First-principles data

* UFe3B2 (space group P6/mmm), +4.5% biaxial strain in the (0001) plane: rSCAN V/N 11 Å^3/atom; vs expt.: unstrained UFe3B2 (P6/mmm): volume = 11.04 Å³/atom (diffraction)